formula	space group	case	method	remark	result	measured
MgCdCuO$_{3}$	Cm	-	MACE-MPA-0 (machine-learned potential)	-	enthalpy of formation -1.4 eV/atom	-
hexagonal close-packed elemental silver	-	-	GGA-PBEsol	-	lattice parameter along the a axis 2.871 angstrom; c lattice constant 4.679 angstrom	a = 2.93, c = 4.79 Å (diffraction)
zinc(II) selenide	P4/nmm	free-standing 2D crystal, 2-layer stack	PBE+D3(BJ)	-	cleavage energy E$_{cl}$ 0.4 J/m^2	-
Lu4S5O	C2	-	r²SCAN	-	theoretical minimum direct energy gap 2.935 eV	-
ScGaAlN3	P3m1	neutral N interstitial, 36-atom cell	r²SCAN	-	total magnetic moment per cell 1 μ_B; max. atomic spin moment m$_{s}$ 0.439 μ_B	-
(11$\bar{2}$0)-oriented Al$_{2}$AsSb surface	R3m	t$_{film}$ = 10.6 Å	GGA-PBE	-	surface formation energy 0.6 J/m^2	-
(110)-oriented fluorite-type cobalt disilicide surface	Fm$\bar{3}$m	t$_{film}$ = 7.5 Å	LDA	-	vacuum work function 5.2 eV	CoSi2 (Fm-3m): work function 4.4 eV (approximate mid-value of reported values)
In2O3	Pbcn	(100) surface, 8.0 Å film	GGA-PBEsol	-	surface formation energy 1.1 J/m^2	-
wurtzite InN	P63mc	(10-10) surface, 12.4 Å film	GGA-PBE	-	VBM depth below vacuum 5.1 eV	-
In4SnS8	R3m	Sb substituting for S (next to 2 In and 1 Sn), 1 in 16	GGA-PBEsol	-	lattice parameter along the a axis 7.463 angstrom; c lattice constant 18.71 angstrom; mean dopant-site bond length (CN = 3) 2.968 angstrom; ΔV$_{atom}$/V$_{atom}$ 0.591 %	-
MgCd$_{2}$Zn$_{3}$O$_{6}$	Cm	-	SevenNet-l3i5 (machine-learned potential)	-	cell volume per atom 14 Å³ per atom	-
(110)-oriented SnSiO$_{4}$ surface	C222$_{1}$	t$_{film}$ = 5.1 Å	RPBE	-	VBM depth below vacuum 8.1 eV	-
(11$\bar{2}$0)-oriented hexagonal-diamond germanium surface	P6$_{3}$/mmc	film thickness: 6.0 Å, termination: H	SevenNet-l3i5+D3(BJ) (machine-learned potential)	-	excess energy per unit surface area vs. the bulk and free H$_{2}$ molecules 0.596 J/m^2	-
PbPSe3	P21/c	-	HSE06@PBE	-	theoretical largest energy gap near the Fermi level 2.348 eV; theoretical energy separation between the highest filled and lowest empty states 2.348 eV	band gap 1.88 eV
Li5AlO4	Pmmn	(010) surface, 12.8 Å film	GGA-PBEsol	-	electron affinity 1.6 eV	-
CsSnIBr$_{2}$ perovskite	P4/mmm	-	GGA-PBEsol	doubtful: the cell and its end members may not have kept one structure	enthalpy of mixing ΔH$_{mix}$ from the Pm$\bar{3}$m end members CsSnI$_{3}$ and CsSnBr$_{3}$ 4.600 meV per atom	-
Cd$_{5}$SeTe$_{4}$	R3m	-	GGA-PBEsol	-	theoretical band gap 0.4 eV	Cd5SeTe4 (alloy, F-43m): band gap 1.43 eV (photoluminescence)
gallium(II) sulfide	-	Cd$_{Ga}$ in a sheet, substituted fraction x = 1/18	PW91	-	total magnetic moment per cell 1 μ_B; max. atomic spin moment m$_{s}$ 0.230 μ_B	-
SnGeNBr	-	free-standing 2D crystal	HSEsol	-	VBM depth below vacuum 5.7 eV	-
(100)-oriented RuCoAl surface	I4mm	t$_{film}$ = 5.7 Å	GGA-PBEsol	-	surface formation energy 2.7 J/m^2	-
(110)-oriented CsCl-type cesium bromide surface	-	t$_{film}$ = 6.0 Å	GGA-PBEsol	-	surface formation energy 0.1 J/m^2	-
(100)-oriented dicesium trisulfide surface	Cmc2$_{1}$	t$_{film}$ = 15.1 Å	LDA	doubtful: it includes the strain energy of another functional's geometry	surface formation energy 0.3 J/m^2	-
Ba$_{2}$SrHfTi$_{2}$O$_{9}$	Cmmm	-	PBEsol+U	-	cell volume per atom 13 Å³ per atom	-
WMoTe4	P21/m	Bi substituting for Te (site 3 of 4), 1 in 16	r2SCAN+rVV10	-	density of states N(E) averaged over approximately E$_{F}$ ± 0.4 eV 0.326 states/eV per atom	-
InB$_{3}$P$_{2}$Sb$_{2}$	R3m	Mg$_{In}$, substituted fraction x = 1/4	GGA-PBE	doubtful	substitution energy E$_{sub}$ -1.0 eV	-
AlIn$_{5}$As$_{4}$Sb$_{2}$	C222	-	GGA-PBEsol	-	theoretical band gap 0.0 eV	-
RbYS2	R-3m	neutral S vacancy, 28-atom cell	optB88-vdW	doubtful	total magnetic moment per cell 0.260 μ_B; max. atomic spin moment m$_{s}$ 0.076 μ_B	-
Fe2AsI	P4mm	-	PBE+D3(BJ)	doubtful	c lattice constant 6.060 angstrom	-
NiClI	R3m	sheet, 2 layers	PBE+D3(BJ)	-	cleavage energy E$_{cl}$ 0.3 J/m^2	-
cesium fluorosilicate	Fm$\bar{3}$m	-	GGA-PBEsol	-	cell volume per atom 19 Å³ per atom	volume 19.52 Å³/atom (diffraction)
(11$\bar{2}$0)-oriented WC-type molybdenum phosphide surface	-	t$_{film}$ = 11.4 Å	RPBE	-	density of states N(E) averaged over approximately E$_{F}$ ± 0.2 eV 0.701 states/eV per atom	-
(001)-oriented Hf$_{2}$N$_{2}$O surface	C2/c	t$_{film}$ = 9.6 Å	r²SCAN	-	electron affinity 1.7 eV	-